1. La4GaSnGe4 [P4/m]: GGA-PBEsol heat of formation -0.81 eV/atom
2. C16H22S8 [P-1]: rVV10 G_H 3.83 GPa, Young's modulus E in the Hill approximation 10.33 GPa, ν (Hill average) 0.350
3. C₁₂H₁₄N₄O₂ [P2₁/c, no. 14], pressurized to 3 GPa: PET-OMat-S+D3(BJ) (machine-learned potential) volume 7.8 Å^3/atom [lab value: C12H14N4O2 (P21/c) at ambient pressure: volume 9.33 Å³/atom (288 K, diffraction)]
4. HNbS₂ [R3m, no. 160]: HSE06+D3(BJ) theoretical electronic band gap 2.21 eV
5. CaB2Se4 [I4/m]: PET-OMAD-S (machine-learned potential) volume 20.9 Å^3/atom
6. C₃Ge₂Sn₃ [Pm, no. 6], -0.75% [100] uniaxial strain: PET-OMAD-S (machine-learned potential) energy difference ΔE with respect to the unstrained lattice 0.297 meV per atom, uniaxial stress (tension positive) -0.746 GPa
7. CHf₂Mn₂Si₂ [I4/mmm, no. 139], (001)-layered antiferromagnetic order: AM05 (remark: doubtful: it includes the strain energy of another functional's geometry) energy relative to the FM-initialized state 1.53 meV per Mn atom
8. O₆RaSb₂ [P3̄1m, no. 162], +3% biaxial strain in (0001), no Poisson relaxation: PET-MAD-S 1.6 (machine-learned potential) energy difference ΔE with respect to the unstrained lattice 24.59 meV per atom, avg. in-plane stress (+ = tension) 7.585 GPa